{"compound": "wurtzite CdSe", "space_group": "P63mc", "method": "HSE06", "remark": "the highest of several in any direction", "LO phonon at Γ [cm⁻¹]": 204, "experimental value": "zone-centre LO phonon = 207.25 cm⁻¹ (single crystal, A1 or E1 not distinguished, Raman scattering)"}
{"compound": "chromium monoarsenide", "space_group": "Pnma", "method": "r2SCAN", "elastic constant C33 [GPa]": 148, "elastic constant C44 [GPa]": 98.8, "elastic constant C66 [GPa]": 56.6}
{"compound": "zinc-blende ZnSe", "space_group": "F-43m", "method": "vdW-DF2", "remark": "without LO-TO splitting", "top optical phonon [cm-1]": 175, "experimental value": "highest zone-centre phonon = 205 cm⁻¹ (zinc blende, powder, 300 K, Raman scattering)"}
{"compound": "L21 Ni₂TiGa", "method": "vdW-DF2", "net moment [μB/atom]": 0.00}
{"compound": "beta-Ag2Te", "space_group": "P21/c", "method": "HSEsol", "calculated band gap [eV]": 0.00, "experimental value": "band gap = 0.01 eV"}
{"compound": "reedmergnerite (NaSi₃BO₈)", "method": "optB86b-vdW", "volume [Å³/atom]": 11.4, "experimental value": "volume = 11.33 Å³/atom (diffraction)"}
{"compound": "hcp lutecium", "method": "BEEF-vdW", "isotropic shear modulus [GPa]": 31.7, "isotropic Young's modulus [GPa]": 77.6, "isotropic Poisson's ratio": 0.224, "elastic constant C11 [GPa]": 90.9, "elastic constant C12 [GPa]": 29.1, "elastic constant C13 [GPa]": 21.4, "experimental value": "shear modulus = 27 GPa (polycrystal, 298 K), Young's modulus = 68.4 GPa (hcp), Poisson's ratio = 0.261 (298 K), C11 = 90.25 GPa (hcp, single crystal, 77.2 K), C12 = 32 GPa (hcp, single crystal, 300 K, adiabatic), C13 = 28 GPa (hcp, single crystal, 300 K, adiabatic)"}
{"compound": "tetragonal Fe2B", "space_group": "I4/mcm", "method": "MACE-MPA-0 (a learned potential that was trained on PBE), at its own relaxed structure and not DFT's", "volume [Å³/atom]": 9.0, "experimental value": "volume = 9.24 Å³/atom (diffraction)"}
{"compound": "Pb₅S₂I₆", "space_group": "C2/m", "method": "r2SCAN+rVV10", "energy of formation [eV/atom]": -0.72}
{"compound": "PdCrO₂ delafossite", "method": "PBE0", "volume [Å³/atom]": 11.2}
{"compound": "BaAg₂SnS₄", "space_group": "I222", "method": "rev-vdW-DF2", "energy of formation [eV/atom]": -0.82}
{"compound": "ordered Ba₀.₆Sr₀.₄TiO₃", "space_group": "C2/m", "system": "r2SCAN-optimized structure", "method": "r2SCANh", "calculated band gap [eV]": 3.01, "experimental value": "Ba0.6Sr0.4TiO3 (alloy, Pm-3m): optical gap = 3.1 eV (ceramic, UV-vis absorption)"}